Calculated properties

r2SCAN+rVV10 run on V2O5 in P1 finished: formation energy = -2.46 eV per atom [experimental value: V2O5 (Pmmn): formation enthalpy = -373 kcal/mol (298 K)]
r²SCAN run on MgZnSnO4 in I-42d, No. 122 finished: density = 5.64 g/cm³, energy above competing phases = -14 meV/atom, cohesive energy = 4.68 eV/atom
HSEsol run on BAs3O6 in P-1 finished: calculated band gap = 5.31 eV
DD-RSH-CAM with spin-orbit coupling run on ordered Mg0.5Zn0.5O in P4/nmm, No. 129 finished: calculated band gap = 5.51 eV [experimental value: Mg0.5Zn0.5O (alloy, P63mc): band gap = 4.5 eV (film)]
r²SCAN run on Mg3Ni4ScTi8O24 in R3, No. 146 finished: shear modulus = 86 GPa, Young's modulus = 224 GPa
r²SCAN run on Hf3SnO7 in P2_1/c, No. 14 finished: formation energy = -3.35 eV per atom
r2SCAN+rVV10 run on KNbSe2 in P6_3/mmc, No. 194 finished: density = 5.34 g/cm³, energy above competing phases = 10 meV/atom, cohesive energy = 4.47 eV/atom
r²SCAN run on lithium zirconate (Li2ZrO3) in C2/c, No. 15 finished: volume = 10.3 Å³ per atom
r²SCAN run on Zn3Si7P6 in I-43m, No. 217 finished: net magnetic moment = 0.00 μB per atom
r2SCAN+rVV10 run on CsTa7Mo6N18 in P-62m, No. 189 finished: volume = 12.5 Å³ per atom
r²SCAN run on Ce3BiGe4O16 in C2, No. 5 finished: density = 6.75 g/cm³, energy above competing phases = 58 meV/atom, cohesive energy = 5.52 eV/atom
r²SCAN run on Mn3Ge5 in P-4n2, No. 118 finished: volume = 15.1 Å³ per atom
r2SCAN+U run on Ca7Mn8SbTe8O48 in P1, No. 1 finished: bulk modulus = 115 GPa
r²SCAN run on MgTi4C2N3 in Immm finished: calculated band gap = 0.00 eV
r²SCAN run on MoNiB in Pnma, (013) surface, no spin finished: surface energy = 3.21 J/m²
r²SCAN run on Y3Cu2Al9 in Immm, No. 71 finished: bulk modulus = 89 GPa
r2SCAN+rVV10 run on Ra2Bi2O7 in Imma finished: density = 8.76 g/cm³, energy above competing phases = 27 meV/atom, cohesive energy = 4.40 eV/atom
r²SCAN run on Al38VN39 in P31m, No. 157 (remark: the magnetic order is undecided) finished: largest atomic moment = 1.46 μB, magnetisation = 0.03 T, lead of parallel spins over the best other order = 0.0 meV per magnetic atom
r2SCAN+U run on FeGaO3 in P21/m finished: net magnetic moment = 0.00 μB per atom [experimental value: FeGaO3 (orthorhombic Pc2_1n, Pna21): saturation moment per atom = 0.09 μB (ceramic, 5 K, vibrating sample magnetometry)]
r²SCAN run on Fe3Al13 in R3c, (0001) surface, no spin finished: surface energy = 1.53 J/m²
r²SCAN run on Nb6AgTe in Cmcm, No. 63 finished: formation energy = -0.06 eV per atom
HSE06 run on ScAlO3 perovskite in Pnma finished: calculated least direct gap = 6.74 eV
r²SCAN run on Mg2GeSeBrCl3 in P3m1 finished: density = 3.11 g/cm³, energy above competing phases = 27 meV/atom, cohesive energy = 3.45 eV/atom
GGA-PBEsol run on MgRh2Bi in P4/nmm, No. 129 finished: volume = 19.5 Å³ per atom